Calculated properties

According to PBEsol+SOC, anti-ReO3 cuprous nitride has a theoretical E_gap (HOMO-LUMO) of 0.022 eV.
At the TPSS level, Cs2InCrI3Cl3 [Fmm2] shows a maximum atom-resolved spin moment of 2.982 μB.
According to optPBE-vdW, Ni substituting for Al in ScAl2Si [P4/mmm] (substitution level 1/16) (remark: doubtful: it includes the strain energy of another functional's geometry) has a substitution energy E_sub of -0.65 eV.
At the r2SCAN+SOC level, a neutral vacancy on the Ge sublattice (site 2 of 7) in ordered Ge1.75Si0.25C [P3m1] (vs. pure elements, 36 atoms/cell) (remark: doubtful: it includes the strain energy of another functional's geometry) shows a ΔEf of -1.67 eV.
At the N12 level, Y2PdGa [P4/mmm] shows a mean density of states in a window of roughly ±0.2 eV centred on EF of 0.582 states/eV per atom and an average vF of 4.091 10⁵ m/s.
According to GGA-PBEsol, HfCrSi [Pnma] has a mean density of states in a window of roughly ±0.4 eV centred on EF of 0.696 states/eV per atom.
At the optB88-vdW level, La substituting for Y in yttrium tetraboride [P4/mbm] (substitution level 1/8) shows a mean density of states in a window of roughly ±0.4 eV centred on EF of 0.119 states/eV per atom.
According to HSE06, the (100) GdCuGa3 surface [I4mm] (t_film = 8.2 Å) (remark: doubtful: it includes the strain energy of another functional's geometry) has a surface energy γ of 1.15 J/m2.
At the TASK level, Pb2SnS3 [Immm] shows a theoretical Eg (direct) of 0.867 eV.
At the MACE-MPA-0 (machine-learned potential) level, the (10-10) TaRuCo surface [P6_3/mmc] (t_film = 7.3 Å) shows a surface energy γ of 2.71 J/m2.
At the GGA-PBEsol level, PdAsO4 [I41md] shows a ΔHf of -0.82 eV/atom.
At the HSE06 level, the (100) surface of MgAg2Cu [I4/mmm] (4.0 Å film) (remark: doubtful: it includes the strain energy of another functional's geometry) shows a surface energy γ of 0.95 J/m2.
In the lab, undoped ZnO (zinc blende, F-43m) shows a band gap of 3.27 eV. At the r²SCAN level, Hf substituting for Zn in zinc(II) oxide [F-43m] (substitution level 1/16) (remark: doubtful: the moment doesn't fit the electron count, so bands are partly filled on this k-mesh) shows a theoretical largest energy gap near the Fermi level of 1.096 eV and a theoretical E_gap (HOMO-LUMO) of 0.000 eV.
At the GGA-PBEsol level, a neutral vacancy on the Ni sublattice (4-fold site) in Sr2PtNi3Sb4 [P-4m2] (vs. pure elements, 30 atoms/cell) shows a ΔEf of 0.03 eV.
In the lab, CdSnO3 (perovskite structure, Pnma) shows a longitudinal speed of sound of 6.33 km/s (polycrystal) and a transverse speed of sound of 3.38 km/s (polycrystal). According to GGA-PBEsol, cadmium metastannate [P2_1/m] has a G_Hill of 31.82 GPa, a Hill-averaged Young's modulus of 86.99 GPa, a ν (Hill average) of 0.367, a polycrystalline longitudinal elastic wave velocity vl of 4.951 km/s and a transverse wave speed cT in a polycrystalline solid of 2.269 km/s.
According to SevenNet-0 (machine-learned potential), the (001) MgS2 surface [Pa-3] (t_film = 12.1 Å) has a surface energy γ of 0.34 J/m2.
At the LDA level, a two-dimensional structure of tantalum(IV) telluride [R3m] (3-layer slab) shows a mean density of states in a window of roughly ±0.2 eV centred on EF of 0.944 states/eV per atom.
According to rev-vdW-DF2, FeCo5 [P4/mmm] has a theoretical bandgap energy of 0.00 eV.
At the GGA-PBEsol level, the (100) CaFeNiSi2 surface [I-4m2] (t_film = 9.7 Å) shows a theoretical bandgap energy of 0.00 eV.
According to HSE06, a neutral interstitial Li atom in Ga8N3P3Sb2 [Pm] (vs. pure elements, 32 atoms/cell) (remark: doubtful: it includes the strain energy of another functional's geometry) has a ΔEf of -0.65 eV.
At the rSCAN level, the (001) ordered Sn0.5Ge0.5 surface [Pmma] (film thickness: 18.5 Å, termination: H) shows a mean density of states in a window of roughly ±0.2 eV centred on EF of 0.041 states/eV per atom.
Measurements on ZrPdSn (AgAsMg type, F-43m) find a density of 8.32 g/cm³ (powder, X-ray density). At the GGA-PBEsol level, ZrPdSn [Pnma] shows an a of 6.492 Å, a unit-cell parameter b of 4.520 Å, a c-axis length of 7.857 Å, a mass density of 9.115 g/cm^3, an average nearest-neighbor distance of 2.752 Å and a minimum nearest-neighbour distance of 2.636 Å.
According to MACE-MPA-0 (machine-learned potential), Zr substituting for Ti (12-fold site) in Ti3B2 [P4/mbm] (substitution level 1/18) has a substitution energy E_sub of 1.13 eV.
According to r²SCAN, the (11-20) surface of SrRhO6At [P312] (5.4 Å film) has a surface energy γ of 0.69 J/m2.
At the HSE06 level, the (010) surface of Rb2Au2SeTe [Amm2] (14.0 Å film) (remark: doubtful: the cells may differ in a second way, such as a distortion that only some of them made, so their differences needn't come from the stated change) shows a theoretical Eg (direct) of 2.577 eV.
According to GGA-PBEsol, the (100) ordered Cd0.5Hg0.5S0.5Se0.5 surface [Pmn2_1] (t_film = 10.6 Å) has a conduction band minimum below the vacuum level of 4.64 eV.
At the r²SCAN level, Ca3RhGa3Ge2 [P-62m] shows a cell volume per atom of 20.0 Å3/atom.
Experimentally, Sr2SiS4 (P21/m) has an optical gap of 4.35 eV (roughly, the onset of absorption, at an unstated temperature, by diffuse reflectance, on a powder). According to GGA-PBEsol, Te substituting for S (site 2 of 3) in Sr2SiS4 [P21/m] (1 in 16) has a theoretical largest energy gap near the Fermi level of 2.417 eV and a theoretical E_gap (HOMO-LUMO) of 2.417 eV.
According to HISS, a (010) film of Ag5Sn (about 9 Å thick ({110} on the underlying cubic axes), with In for the outermost Ag) (remark: doubtful) has a mean density of states in a window of roughly ±0.2 eV centred on EF of 0.262 states/eV per atom.
According to r²SCAN, a neutral Sb interstitial in CaSb3 [C2/m] (32 atoms per supercell) has a largest displacement of a host atom of 0.698 Å.
According to r2SCAN+SOC, the (10-10) Ti2Ge surface [P-62m] (t_film = 11.9 Å) has an electron work function of 3.96 eV.
According to r2SCAN+rVV10, a neutral As-on-S antisite defect in LaAsS [Pnma] (48 atoms per supercell) has a theoretical E_gap (HOMO-LUMO) of 0.000 eV.